Simulation summary

GeHf$_2$N$_4$ [No. 6] by PBEsol -> atomic volume 15 A^3/atom
IrPt$_3$Ge$_2$Si$_2$ [No. 6] by PET-MAD-S 1.6 (machine-learned potential) -> atomic volume 16 A^3/atom
SnLa$_2$N$_2$S$_2$ [No. 187], external pressure of 3 GPa by revPBE+D3(BJ) -> atomic volume 20 A^3/atom
rock-salt zirconium carbide [No. 225] by PET-OMAD-S (machine-learned potential) -> atomic volume 13 A^3/atom [measured: volume 12.98 Å³/atom (298 K, diffraction)]
NiNb [No. 129], external pressure of 7.5 GPa by PET-OMAD-S (machine-learned potential) -> atomic volume 14 A^3/atom
SnSi11 [P3m1], -2.25% biaxial strain in the (0001) plane by r2SCAN -> atomic volume 20 A^3/atom
ordered Si$_{0.5}$Ge$_{0.5}$ [No. 51], -1% isotropic strain within the (100) plane by GFN1-xTB (tight binding) -> atomic volume 23 A^3/atom
ordered Mg$_{0.4}$Cd$_{0.6}$S$_{0.2}$Te$_{0.8}$ [No. 8], uniaxial strain ε = -2.4% along [010] by PET-MAD-S 1.6 (machine-learned potential) -> atomic volume 32 A^3/atom